Computed values

MnPtSb [F-43m] | GGA-PBE | magnetization M: 1.34 μB/atom [measured: saturation moment per atom = 1.36 μB (polycrystal, 100 K, magnetometry)]
sodium monosulfide [Cmce] | r²SCAN | atomic volume: 21.9 A^3/atom [measured: Na2S (Fm-3m): volume = 23.39 Å³/atom (diffraction)]
lead hafnium oxide [Imma] | HSE06 | magnetization M: 0.00 μB/atom
CaFeSi [P4/nmm], double counting: fixed, kelvin: 600 | PBEsol+DMFT at 600 K with a fixed double counting, paramagnetic | PM-state E_gap (DMFT): 0.0 eV | correlation-induced mass enhancement calculated with DMFT: 1.8 | Sommerfeld coefficient γ per formula unit from DMFT: 11.7 mJ/(mol K²) | largest long-time local moment (z component, paramagnetic DMFT): 0.8 μ_B | maximum root-mean-square z component of the instantaneous local moment in DMFT: 1.92 μ_B
Cs2AsF5 [Cm] | G₀W₀@r²SCAN | smallest direct energy gap from single-shot GW with r²SCAN orbitals and eigenvalues: 8.10 eV | difference between the direct and fundamental band gaps (G0W0 from r2SCAN): 0.14 eV
Tl2Pb6Sb4Te7 [R-3m], non-spin-polarized | r²SCAN+rVV10 | crystallographic density Dx: 7.95 g/cm3 | atomisation energy per atom: 3.08 eV/atom | total DOS at the Fermi energy: 0.02 per eV per atom
BeP2O4F4 [I-4] | r²SCAN+rVV10 | magnetization M: 0.00 μB/atom
LiMn8Ge3 [Immm] | r²SCAN | atomic volume: 13.0 A^3/atom
K3Ta3O6(BO3)2 [P-62m] | HSE06 | calculated min. direct gap: 4.41 eV [measured: band gap = 4.0 eV (powder, polymerisable complex gel synthesis)]
Sr4FeSe5 [P4/nmm] | r²SCAN | magnetization M: 0.00 μB/atom
Sn5Sb2Te8 [R-3m] | r²SCAN+rVV10 | calculated electronic band gap: 0.16 eV
Cu2CoSiO5 [C2/m] | r²SCAN+U | crystallographic density Dx: 4.75 g/cm3 | formation energy with respect to competing phases: 32 meV/atom
NbNi5Te2 [I4/mmm] | r²SCAN+rVV10 | atomic volume: 16.7 A^3/atom
BeGaAsTe [P1], gap: HSE06, wavelength: 589, thickness: 500 | r²SCAN with independent particles and HSE06's gap | ion-clamped dielectric constant within the independent-particle approximation (IPA): 8.69
CoB4 [Pnnm] | r²SCAN | atomic volume: 7.2 A^3/atom
NaMgAs [P4/nmm] | r²SCANh | calculated electronic band gap: 2.13 eV